First-principles data

r²SCAN run on NiSi [Pmmn], +1.5% biaxial strain in the (001) plane, other dimensions held finished: N(E) within ~0.2 eV of EF = 0.280 states/eV per atom, average vF = 5.939 10⁵ m/s
rigid-ion Morse (force field) run on magnesium titanium tin oxide (Mg4TiSnO8) [F-43m, cubic] finished: polycrystalline longitudinal elastic wave velocity vl = 7.497 km s⁻¹, polycrystalline transverse sound velocity = 3.848 km s⁻¹, θD^el = 573.0 K
r²SCAN+D3(BJ) run on 1T-TiSe2 finished: N(E) within ~0.2 eV of EF = 0.229 states/eV per atom, average vF = 3.236 10⁵ m/s
HSE06 run on cubic perovskite CaVO3 finished: calculated Eg = 0.00 eV
PBEsol+U run on nickel tungsten oxide (NiWO4) [P2/c, monoclinic], spins ferromagnetic finished: net magnetic moment μ = 0.33 μ_B/atom
PET-OMat-S (machine-learned potential) run on 2H-AgCoO2 finished: cell volume per atom = 11.2 A^3/atom
HSE06@PBE run on ZnSnPAs [I212121] finished: calculated Eg = 0.84 eV
PBEsol run on Ge5SiN8 [F-43m, cubic], -3% biaxial strain in the (001) plane finished: conduction-band effective mass = 0.36 m0
PET-OMAD-S (machine-learned potential) run on In3Al3N4P2 [P3m1, trigonal] finished: bulk modulus B = 115 GPa
LDA run on BiSbSe3 [Pnma, orthorhombic], -2% uniaxial strain along [010] finished: calculated Eg = 0.80 eV
r²SCAN run on PbTiO3 [P4mm] finished: calculated Eg = 2.04 eV
PBEsol run on half-Heusler LiZnN, -0.8% biaxial strain in the (110) plane finished: ΔE vs. the undeformed cell = 1.196 meV atom⁻¹, average in-plane normal stress (+ tensile, − compressive) = -2.266 GPa
PET-OMAD-S (machine-learned potential) run on platinum nickel silicide (PtNiSi2) [Pmc2_1, orthorhombic], at 15 GPa finished: cell volume per atom = 12.4 A^3/atom
r²SCAN run on LaYGeI2, sheet, -0.75% biaxial strain in its plane (remark: doubtful) finished: E_vac − E_CBM = 4.47 eV
GFN1-xTB (tight binding) run on Ga4Al4NP7 [Cm, monoclinic] finished: bulk modulus B = 70 GPa
r²SCAN run on TiTaAlC [P-3m1] finished: N(E) within ~0.2 eV of EF = 0.265 states/eV per atom
revTPSS run on perovskite CdSnO3 finished: calculated Eg = 0.97 eV [lab value: optical gap 3.0 eV (at an unstated temperature)]
r²SCAN0 run on HfOS [P213] finished: calculated direct gap Eg,dir = 5.777 eV
PBEsol run on cubic AlSb, +2% biaxial strain in the (111) plane (remark: doubtful) finished: mean high-frequency relative permittivity = 12.43, static refractive index n(0) averaged over directions = 3.526 [lab value: unstrained AlSb (F-43m): electronic permittivity 10.24; unstrained AlSb (zincblende, F-43m): refractive index 3.4 (at 785 nm)]
PBE run on cesium rubidium chloride (CsRbCl2) [P4/mmm, tetragonal] finished: calculated Eg = 5.10 eV
PBEsol run on intermetallic IrAl3 [Pmm2, orthorhombic] finished: cell volume per atom = 14.4 A^3/atom
revPBE run on Fe3Co2Pd [P4/mmm] (remark: doubtful: it includes the strain energy of another functional's geometry) finished: ΔHf = -0.07 eV per atom
PET-MAD-S 1.6 (machine-learned potential) run on PtNi3GeSi3 [Pm], +4.5% biaxial strain in the (010) plane, other dimensions held finished: ΔE vs. the undeformed cell = 53.11 meV atom⁻¹, average in-plane normal stress (+ tensile, − compressive) = 13.28 GPa
rVV10 run on Ge3Si [P-4m2], -2% biaxial strain in the (100) plane finished: ΔE vs. the undeformed cell = 9.336 meV atom⁻¹, average in-plane normal stress (+ tensile, − compressive) = -3.297 GPa